Ta2NbV3Mn6 (space group Cmmm, no. 65), +1% biaxial strain in the (010) plane
functional: PET-OMat-S (machine-learned potential)
lowest zone-center optical phonon frequency (negative if imaginary): 107.8 cm-1

1T-TiS2 (space group P-3m1, no. 164), -2% uniaxial strain along [11-20]
functional: HSE06+D3(BJ)
average volume per atom: 17.6 Å³ per atom
measured: unstrained TiS2 (P-3m1): volume 18.96 Å³/atom (diffraction)

TiV6Ga (space group Amm2, no. 38)
functional: PET-OMat-S (machine-learned potential)
ΔHf: -0.08 eV/atom

In4Al4NAs7 (space group R3m, no. 160)
functional: GAM
average volume per atom: 25.4 Å³ per atom

Ca2Ag2Al (space group Immm, no. 71)
functional: HSE06
lowest zone-center optical phonon frequency (negative if imaginary): 84.97 cm-1

InGaSe2Te (space group Cm, no. 8), -2.25% biaxial strain in the (001) plane, other dimensions held
functional: r²SCAN+D3(BJ)
strain energy: 10.91 meV/atom
mean in-plane stress σ∥ (positive = tensile): -2.910 GPa

CdZn2S3 (space group I-4m2, no. 119)
functional: PET-OMAD-S (machine-learned potential)
average volume per atom: 20.9 Å³ per atom

Li2O (space group Fm-3m, no. 225), +2.4% biaxial strain in the (110) plane, other dimensions held
functional: AM05
remark: without LO-TO splitting
highest-frequency Γ mode without LO–TO splitting: 509 cm-1
measured: unstrained Li2O (antifluorite, Fm-3m): highest zone-centre phonon 520 cm⁻¹ (powder, Raman spectroscopy)

Ca3ZnO4 (space group Pm, no. 6)
functional: RPA@r²SCAN
ΔHf: -2.70 eV/atom

WV3S6Te2 (space group P3m1, no. 156)
functional: PBEsol
remark: doubtful: it includes the strain energy of another functional's geometry
ΔHf: -0.76 eV/atom

Ag2CdSiSe3Te (space group Cm, no. 8), +3% biaxial strain in the (100) plane
functional: HSE06
calculated energy band gap: 1.08 eV

HfTiNi2W2 (space group Imm2, no. 44)
functional: PET-OMat-S (machine-learned potential)
Debye temperature derived from elastic moduli: 303.6 K